## VO2 (Pmc2_1)
revTPSS results
remark: not the ground state
total magnetic moment per atom: 0.00 μB/atom

## Sr2CrAs2O9 (P2_1/m)
PBE+U results
total magnetic moment per atom: 0.14 μB/atom

## Ni4TiAl3 (Im-3m), using the Ni4Al3Sn cell parameters
DFT-LDA results
total magnetic moment per atom: 0.00 μB/atom

## KLaCr2O6 (P4/mmm), pressure: 2 GPa
DFT (PBEsol) results
total magnetic moment per atom: 0.40 μB/atom

## TiHf2NbO8 (Cmmm), (001) in-plane biaxial strain of +2.4%
DFT (PBEsol) results
total magnetic moment per atom: 0.07 μB/atom

## Co4N (Pm-3m), uniaxial [111] strain of +1.6%
DFT-LDA results
total magnetic moment per atom: 1.20 μB/atom

## Zn3Mn (Pm-3m)
r2SCAN meta-GGA results
remark: not the ground state
total magnetic moment per atom: 0.81 μB/atom

## MnFe2Ge (Fm-3m)
DFT (PBEsol) results
total magnetic moment per atom: 0.75 μB/atom
measured: MnFe2Ge (alloy, P63/mmc): saturation moment per atom 1.375 μB (saturation magnetization)

## LaMn2Ge2 (I4/mmm)
DFT (PBEsol) results
total magnetic moment per atom: 0.77 μB/atom
measured: saturation moment per atom 0.6 μB (ThCr2Si2 type, powder, 4.2 K, at 20 kOe, Faraday method)

## La3CoNi2Hg (Cmcm)
DFT (PBE) results
total magnetic moment per atom: 0.00 μB/atom

## MnHg2S3 (I-4m2), (100) in-plane biaxial strain of +1.5%
DFT (PBE) results
total magnetic moment per atom: 0.00 μB/atom

## Sr4VTaO8 (Cmmm)
PBE+U results
total magnetic moment per atom: 0.00 μB/atom

## Zr11VO24 (Pmm2), +3% biaxial strain in the (001) plane, other dimensions held
HSEsol results
total magnetic moment per atom: 0.03 μB/atom

## CaMnO3 (P6_3/mmc)
DFT-LDA results
remark: not the ground state
total magnetic moment per atom: 0.59 μB/atom

## MnAl (Pm-3m)
DFT (PBE) results
total magnetic moment per atom: 0.93 μB/atom

## Fe5Co3 (C2/m), +2.4% biaxial strain parallel to (001), zero out-of-plane strain
DFT (PBEsol) results
total magnetic moment per atom: 2.26 μB/atom